First-principles data

Q: What does BEEF-vdW give for the Y2Pt2Bi(100) surface (P4/mbm) (t_film = 3.9 Å)?
A: The vacuum work function is 4.45 eV.

Q: What does HSE06 hybrid DFT give for a Te-for-S substitution in a sheet of InBiS (1-in-12 replacement)?
A: The ΔE_sub is 0.33 eV.

Task: estimate the DFT-LDA result for the neutral Sc self-interstitial in Sc3Se (Pnma) (in the selenium-rich limit, using a cell of 32 atoms) (remark: doubtful: it includes the strain energy of another functional's geometry).
Answer: defect formation energy 2.69 eV

Task: estimate the GGA-PBEsol result for CaCoRuP2 (F222).
Answer: DOS near EF (about ±0.4 eV) 0.486 states/eV per atom

Task: estimate the GGA-PBEsol result for a neutral Ba monovacancy in BaAlGe (P-6m2) (24-atom simulation cell).
Answer: DOS near EF (about ±0.4 eV) 0.479 states/eV per atom

Q: What does HSE06 hybrid DFT give for the KRhSe2(11-20) surface (R-3m) (t_film = 9.6 Å)?
A: The calculated lowest direct bandgap is 1.020 eV.

Q: What does HSE06 hybrid DFT give for BeGeAs2 (I-42d)?
A: The calculated band gap is 1.28 eV.

Task: estimate the r2SCAN+D3(BJ)-ATM result for the perovskite lanthanum titanium trioxide(100) surface (Pnma) (t_film = 5.6 Å).
Answer: DOS near EF (about ±0.2 eV) 0.490 states/eV per atom

Task: estimate the GGA-PBEsol result for RbNaCuAs (Ama2) (remark: doubtful).
Answer: static dielectric constant κ 17.5

Q: What does GGA-PBEsol give for the MgPdGa(100) surface (I4mm) (t_film = 6.5 Å)?
A: The vacuum work function is 3.81 eV.

Task: estimate the r2SCAN meta-GGA result for the Cu2FeAlO4(10-10) surface (P-3m1) (t_film = 9.8 Å).
Answer: net magnetization 0.62 μ_B/atom

Task: estimate the r2SCAN meta-GGA result for Ta5Pt3 (Cmmm).
Answer: DOS near EF (about ±0.4 eV) 0.708 states/eV per atom

Q: What does GGA-PBEsol give for Mo substituting for Pt in L12 TiPt3 (Pm-3m) (1 in 24) (remark: doubtful)?
A: The ΔE_sub is 0.75 eV.

Q: What does HSE06 hybrid DFT give for Ni substituting for Cu (8-fold site) in Ag5Cu4 (I4/mmm) (12.5% Ni)?
A: The DOS near EF (about ±0.4 eV) is 0.261 states/eV per atom.

Q: What does mBEEF give for B4PAsBiSb (Pm) (remark: doubtful: it includes the strain energy of another functional's geometry)?
A: The E_f is 0.29 eV per atom.

Task: estimate the GGA-PBEsol result for the CsEuS2(11-20) surface (R-3m) (t_film = 8.3 Å).
Answer: ionization energy 3.98 eV

Q: What does r2SCAN+rVV10 give for Ni substituting for Ir in a sheet of IrSF (1 in 12)?
A: The net spin magnetization integrated over the cell is 1 μ_B and the maximum atom-resolved spin moment is 1.177 μ_B.

Task: estimate the r2SCAN meta-GGA result for Sc3AlO6 (R-3).
Answer: calculated width of the largest electronic gap close to EF 4.978 eV and calculated electronic gap between occupied and empty levels 4.978 eV

Task: estimate the GAM result for the MoPt4(100) surface (I4/m) (t_film = 9.3 Å).
Answer: vacuum work function 5.03 eV

Q: What does HSE06 hybrid DFT give for a (100) film of AgZn2GaS4 (about 11 Å thick ({110} on the underlying tetragonal axes), with Se for the outermost S)?
A: The electron affinity (EA) is 4.19 eV.

Task: estimate the GGA-PBEsol result for the Ti2NbAl9(001) surface (Immm) (t_film = 11.5 Å).
Answer: vacuum work function 4.45 eV

Q: What does DFT-LDA give for a (001) film of IrGeSe (approximately 14 Å thick, indexed in the ordered unit cell, with Te on the outermost Se sites) (remark: doubtful: the average over energy may be far from the value at the Fermi level itself, and can even change the other way)?
A: The DOS near EF (about ±0.2 eV) is 0.255 states/eV per atom.

Q: What does HSE06 hybrid DFT give for In2SnSe3 (P2_1/m)?
A: The calculated width of the largest electronic gap close to EF is 1.016 eV and the calculated electronic gap between occupied and empty levels is 1.016 eV.

Q: What does HSEsol give for Ba3Sc2Bi4 (C2/m)?
A: The calculated band gap is 0.77 eV.

Task: estimate the GGA-PBEsol result for a Mg-for-In substitution (site 1 of 3) in In7Te10 (R32) (1-in-14 replacement).
Answer: calculated width of the largest electronic gap close to EF 0.876 eV and calculated electronic gap between occupied and empty levels 0.000 eV

Q: What does AM05 give for a Ba-for-Y substitution in M-type yttrium orthotantalate (1-in-4 replacement)?
A: The calculated width of the largest electronic gap close to EF is 3.569 eV and the calculated electronic gap between occupied and empty levels is 0.064 eV.
In experiments on undoped YTaO4 (C2/c), the band gap is 5.0 eV (transmittance).

Task: estimate the GAM result for YPtGa4 (Cmcm).
Answer: DOS near EF (about ±0.4 eV) 0.281 states/eV per atom

Task: estimate the GGA-PBEsol result for TiMoCo6 (Pmm2).
Answer: V/N 11.1 Å³ per atom

Q: What does GGA-PBEsol give for Se substituting for V in tetragonal LaVO4 (I41/amd) (1 in 8)?
A: The ΔE_sub is 7.93 eV.

Q: What does GGA-PBEsol give for the CdHgZnS3(100) surface (P2_1) (t_film = 12.0 Å)?
A: The electron affinity (EA) is 4.47 eV.

Task: estimate the optPBE-vdW result for FeCo3Ni3 (R3m).
Answer: DOS near EF (about ±0.2 eV) 1.172 states/eV per atom, spin polarisation in the vicinity of the Fermi level -65.72 % and maximum atom-resolved spin moment 2.297 μ_B

Q: What does HSE06 hybrid DFT give for the Ba2SbSnP(100) surface (P2_1/m) (t_film = 14.7 Å)?
A: The electron affinity (EA) is 2.38 eV.